Simulation summary

[r2SCAN meta-GGA] KAlMo₂O₈ (P3̄m1, no. 164): cell volume per atom = 15.6 Å³ per atom
[r2SCAN+rVV10] LiBi₃ (P4/mmm, no. 123): cell volume per atom = 28.6 Å³ per atom
[DFT (PBEsol)] KCa₄(BO₃)₃ (Ama2, no. 40): cell volume per atom = 11.5 Å³ per atom [observed: volume 11.73 Å³/atom (296 K, diffraction)]
[DFT (PBEsol)] LiBiSe₂ (R3̄m, no. 166): cell volume per atom = 23.4 Å³ per atom
[r2SCAN meta-GGA] Na2Sn2O3 (R32): cell volume per atom = 17.6 Å³ per atom
[r2SCANh] Ba₂SrBiP (P6̄m2, no. 187): cell volume per atom = 39.7 Å³ per atom
[r2SCAN+D4] ScPO₄ (Cmcm, no. 63): cell volume per atom = 11.6 Å³ per atom [observed: ScPO4 (I41/amd): volume 10.43 Å³/atom (diffraction)]
[DFT (PBE)] K₂Au (Fm3̄m, no. 225): cell volume per atom = 43.9 Å³ per atom
[r2SCAN meta-GGA] Li₂AgCl₃ (P3̄m1, no. 164): cell volume per atom = 18.4 Å³ per atom
[r2SCAN meta-GGA] Rb2SiH6 (Fm-3m): cell volume per atom = 14.8 Å³ per atom
[HSE06+D3] tetragonal AgI (P4/nmm): cell volume per atom = 29.3 Å³ per atom [observed: AgI (P6mm): volume 34.45 Å³/atom (diffraction)]
[r2SCAN+rVV10] InTeCl (P2₁/m, no. 11): cell volume per atom = 32.1 Å³ per atom
[r2SCAN+rVV10] Cd₅Zr₂Se₄Cl₁₀ (P2, no. 3): cell volume per atom = 27.7 Å³ per atom
[r2SCAN meta-GGA] Ti₂Ag₂In (I4/mmm, no. 139): cell volume per atom = 18.1 Å³ per atom
[r2SCAN meta-GGA] TlClO2 (Cmcm): cell volume per atom = 19.4 Å³ per atom
[r2SCAN meta-GGA] Al(CN2)F (Pmmm): cell volume per atom = 11.0 Å³ per atom
[r2SCAN meta-GGA] CsCo2NbSe6 (C2): cell volume per atom = 27.7 Å³ per atom
[r2SCAN meta-GGA] Zr₂NS (P6₃/mmc, no. 194): cell volume per atom = 15.0 Å³ per atom
[r2SCAN meta-GGA] PdBi (Cm, no. 8): cell volume per atom = 21.5 Å³ per atom [observed: PdBi (P63/mmc): volume 22.04 Å³/atom (diffraction)]
[r2SCAN meta-GGA] La₂NSeF (I4̄m2, no. 119): cell volume per atom = 21.0 Å³ per atom
[r2SCAN meta-GGA] MgAl₂P₂ (P6₃/mmc, no. 194): cell volume per atom = 19.5 Å³ per atom
[r2SCAN meta-GGA] Li₂Th₅As₂O₈ (I4/mmm, no. 139): cell volume per atom = 16.1 Å³ per atom
[r2SCAN meta-GGA] VNiSb (P6₃/mmc, no. 194), non-spin-polarized: cell volume per atom = 14.6 Å³ per atom
[r2SCAN meta-GGA] SrBe2Ge2 (P4/nmm): cell volume per atom = 17.1 Å³ per atom
[r2SCAN+rVV10] BaZnO2 (P3121): cell volume per atom = 16.6 Å³ per atom [observed: volume 17.00 Å³/atom (diffraction)]
[r2SCAN+rVV10] RbHgAs (P6₃/mmc, no. 194): cell volume per atom = 31.4 Å³ per atom
[r2SCAN meta-GGA] TaRh₂B₂ (P3₁, no. 144): cell volume per atom = 11.2 Å³ per atom
[vdW-DF3-opt2] InSnSeCl (Cmcm, no. 63): cell volume per atom = 27.9 Å³ per atom
[r2SCAN+rVV10] Pb₂ZnI₆ (Pm, no. 6): cell volume per atom = 41.1 Å³ per atom
[r2SCAN meta-GGA] KAl(SO₄)₂ (P3̄, no. 147): cell volume per atom = 12.8 Å³ per atom [observed: KAl(SO4)2 (P321): volume 12.72 Å³/atom (diffraction)]
[r2SCAN+rVV10] Sr₁₄C₃₈P₇ (P3̄, no. 147): cell volume per atom = 15.2 Å³ per atom
[HSE06+D3] CaI₂ (P3̄m1, no. 164): cell volume per atom = 38.1 Å³ per atom